DFT results

crystal; symmetry; system; measured; theory; remark; result
Ti3CuAu2; Pmma; neutral Cu vacancy, Cu-rich; -; DFT (r2SCAN); -; ΔE_f 1.8 eV
rhombohedral Y₂Mg₂NiCuBi₄; R3m; -; -; HSE06+D3; -; volume 24 Å^3/atom
monoclinic MnIr₂; Cm; -; -; DFT (r2SCAN); -; "ρ_calc 17.36 g/cm³; decomposition energy (negative if stable) 46 meV atom⁻¹; E_coh 6.09 eV/atom; total density of states (TDOS) at E_F 0.64 per eV per atom"
Ti5N6; Cmme; -; -; DFT (r2SCAN); -; K_0 243 GPa
orthorhombic Sr₉Bi₂Te₆; Cmcm; -; -; r²SCAN+rVV10; -; "ρ_calc 4.93 g/cm³; decomposition energy (negative if stable) 66 meV atom⁻¹; E_coh 3.91 eV/atom"
hexagonal Co₇Ni; P-6m2; -; -; DFT (r2SCAN); -; magnetic moment per atom 1.6 μB per atom
NaGdGe28Te6Se24; Pm; -; -; DFT (r2SCAN); the magnetic order is undecided; "largest atomic magnetic moment 6.99 Bohr magnetons; saturation magnetization 0.05 T; min(E_non-FM) − E_FM 0.0 meV per magnetic atom"
cubic BAs; F-43m; start: r²SCAN; band gap = 1.82 eV (zincblende); GW (G0W0@r²SCAN); -; computed band gap 2.1 eV
AcNi2B2; I4/mmm; -; -; DFT-PBEsol; -; "ρ_calc 8.74 g/cm³; decomposition energy (negative if stable) 126 meV atom⁻¹; total density of states (TDOS) at E_F 0.58 per eV per atom"
monoclinic MnAl₂O₅; C2/c; (1 0 -1) surface; -; DFT (r2SCAN); -; ionization energy 6.9 eV
monoclinic Cd₅ZnO₆; C2/m; V(Cd)⁰; -; DFT (r2SCAN); -; change in total supercell magnetisation on introducing a vacancy 0.00 Bohr magnetons
monoclinic V₃Ni₁₀Ga; C2/m; -; -; DFT (r2SCAN); -; K_0 222 GPa
monoclinic IrPt₃Pb₄; P2₁/m; -; -; DFT (r2SCAN); -; magnetic moment per atom 0.0 μB per atom
triclinic GeSbO₃(AsO₄); P-1; -; -; r²SCAN+rVV10; -; ΔH_f -1.5 eV/atom
rhombohedral TcPt₄; R-3m; -; -; DFT (r2SCAN); -; ΔH_f -0.1 eV/atom
Th2Te3F2; R3m; -; -; DFT (r2SCAN); -; "ρ_calc 7.58 g/cm³; decomposition energy (negative if stable) 19 meV atom⁻¹; E_coh 5.41 eV/atom"
tetragonal RbNa₂Ba₂H₅Br₂; I4/mmm; -; -; a calculation of Ce³⁺'s light (r²SCAN+U ΔSCF and a learned potential's force constants); -; bandwidth of each component of the Ce³⁺ emission doublet at 300 K 382 meV
KCuO2; Pnma; -; -; r²SCAN+U; -; "shear modulus G 16 GPa; elastic modulus (E) 42 GPa"
tetragonal VO(OH); I4/m; -; -; DFT (r2SCAN); -; volume 10 Å^3/atom
hexagonal KB₄CN₃; P6₃/mmc; -; -; DFT (r2SCAN); -; magnetic moment per atom 0.0 μB per atom
IrAg12Au7Zn8; R3m; -; -; DFT (r2SCAN); -; K_0 118 GPa
HfCoP; Pnma; (210) surface; -; RPBE; -; RPBE E_ads(N₂, molecular) -0.35 eV
LiGdGe30Te24Se8; P1; -; -; r²SCAN+rVV10; -; "ρ_calc 5.91 g/cm³; E_coh 3.42 eV/atom"
rhombohedral CsHf₄N₅; R-3m; -; -; DFT (r2SCAN); -; K_0 166 GPa